InAl$_7$As$_5$Bi$_3$ [R3m], using the InAl$_7$As$_5$Sb$_3$ cell parameters; PET-OMat-S+D3(BJ) (machine-learned potential); lowest optical-branch frequency at the BZ center (negative for an imaginary mode): 19.13 cm^-1
AuBO$_2$ [Fmmm]; MACE-MPA-0 (machine-learned potential); enthalpy of formation: -1.44 eV/atom
Ti$_2$W$_2$C$_3$ [Imm2]; GGA-PBEsol; elastic-constant Debye temperature T$_D$: 604.8 K
In$_4$NPAs$_2$ [R3m], -2% uniaxial strain parallel to [1$\bar{1}$00]; r²SCAN; ⟨ε$_⊥$⟩: 0.629 %
ordered CdTe$_{0.75}$Se$_{0.25}$ [P$\bar{4}$3m]; LDA; electron effective mass: 0.05 m0
Sr$_3$Lu$_4$O$_9$ [R32]; r²SCAN; electron effective mass: 0.47 m0
magnesium telluride [P4$_2$/mnm]; r²SCAN; calculated E$_g$ (direct): 3.086 eV [experimental value: MgTe (F-43m): band gap 3.67 eV (2 K)]
LaHfNi [P4/nmm]; r²SCAN; enthalpy of formation: -0.31 eV/atom